{"formula": "monoclinic InBr3 (indium(III) bromide)", "sg": "C2/m", "xc": "r²SCAN0", "theoretical band gap [eV]": 4.95}
{"formula": "zinc-blende boron antimonide", "xc": "hybrid DFT (HSE06)", "theoretical band gap [eV]": 1.22}
{"formula": "trigonal antimony triiodide", "xc": "hybrid DFT (HSE06)", "theoretical band gap [eV]": 3.01, "expt.": "band gap 2.1 eV (single crystal, 295 K, optical absorption)"}
{"formula": "rhombohedral Zn2In2S5", "sg": "R3m", "case": "at the r2SCAN+rVV10 geometry", "xc": "DD-r²SCANH with spin-orbit coupling", "theoretical band gap [eV]": 1.06, "expt.": "band gap 2.62 eV (IIIa, 300 K, direct, E perpendicular to c, reflection)"}
{"formula": "tetragonal Cd3As2 (cadmium arsenide)", "sg": "I41/acd", "xc": "optB86b-vdW", "theoretical band gap [eV]": 0.00, "expt.": "optical gap 0.2 eV (5 K, infrared reflectivity)"}
{"formula": "hexagonal BiTeCl (bismuth telluride chloride)", "sg": "P63mc", "case": "at the r2SCAN+rVV10 geometry", "xc": "r²SCANh", "theoretical band gap [eV]": 1.95, "expt.": "band gap 0.7 eV (polar hexagonal layered, optical spectroscopy)"}
{"formula": "Ba3NiSb2O9", "sg": "P63mc", "xc": "PBE+U", "theoretical band gap [eV]": 0.91}
{"formula": "monoclinic nickel diphosphide", "sg": "C2/c", "case": "r2SCAN-optimized structure", "xc": "PBEsol+DMFT at 600 K with a fixed double counting, paramagnetic", "theoretical band gap [eV]": 0.40, "expt.": "optical gap 0.73 eV (298 K)"}
{"formula": "monoclinic Li2In2SiS6", "sg": "Cc", "xc": "revPBE+D3", "theoretical band gap [eV]": 2.19, "expt.": "band gap 3.61 eV"}
{"formula": "trigonal CaI2 (calcium iodide)", "sg": "P-3m1", "xc": "optB86b-vdW", "theoretical band gap [eV]": 3.42, "expt.": "band gap 6.0 eV"}
{"formula": "cubic urania", "case": "r2SCAN+U relaxed structure", "xc": "LAK", "theoretical band gap [eV]": 0.52, "expt.": "band gap 2.1 eV"}
{"formula": "cubic Tl3VS4 (thallium vanadium sulfide)", "sg": "I-43m", "xc": "B3LYP", "theoretical band gap [eV]": 3.26, "expt.": "band gap 1.76 eV (cubic, photoconductivity)"}
{"formula": "elpasolite cesium silver bismuth chloride", "xc": "HSE06+D3", "theoretical band gap [eV]": 2.80, "expt.": "band gap 2.77 eV (elpasolite (double perovskite), powder, indirect)"}
{"formula": "orthorhombic TlPbI3 (thallium lead iodide)", "sg": "Cmcm", "xc": "r²SCANh", "theoretical band gap [eV]": 3.00, "expt.": "band gap 2.23 eV (powder, 295 K, diffuse reflectance)"}
{"formula": "rhombohedral LAO", "sg": "R-3c", "xc": "vdW-DF-cx", "theoretical band gap [eV]": 3.95, "expt.": "band gap 5.6 eV (perovskite)"}
{"formula": "rhombohedral AgBiP2Se6", "sg": "R-3", "case": "at the r2SCAN+rVV10 geometry", "xc": "evGW0", "theoretical band gap [eV]": 2.33, "expt.": "band gap 1.44 eV (single crystal, optical transmission)"}
{"formula": "rock-salt thulium arsenide", "xc": "HSEsol", "remark": "4f levels left out", "theoretical band gap [eV]": 0.00}
{"formula": "Rb4Ge(P2S6)2", "sg": "C2/c", "xc": "rev-vdW-DF2", "theoretical band gap [eV]": 1.91, "expt.": "Rb4Ge(P2S6)2 (monoclinic): band gap 3.0 eV"}
{"formula": "xenotime YPO4", "sg": "I41/amd", "xc": "DFT (PBEsol)", "theoretical band gap [eV]": 5.96, "expt.": "band gap 8.1 eV"}
{"formula": "c-zirconium(IV) nitride", "xc": "BEEF-vdW", "theoretical band gap [eV]": 0.75, "expt.": "band gap 1.6 eV (cubic Th3P4 type, direct; spectroscopy combined with theory, soft X-ray spectroscopy)"}
{"formula": "BaSi2O5", "sg": "Pnma", "xc": "HSE06+D3", "theoretical band gap [eV]": 6.73}
{"formula": "rock-salt thulium monotelluride", "case": "4f states included as valence states", "xc": "r²SCAN0", "theoretical band gap [eV]": 1.38, "expt.": "band gap 0.3 eV (4f-5d gap)"}
{"formula": "perovskite potassium cobalt trifluoride", "sg": "Pm-3m", "xc": "DFT (PBE)", "theoretical band gap [eV]": 0.69}
{"formula": "tetragonal perovskite BTO", "case": "r2SCAN-optimized structure", "xc": "r²SCAN with spin-orbit coupling", "theoretical band gap [eV]": 2.23, "expt.": "band gap 3.3 eV (perovskite, approximate)"}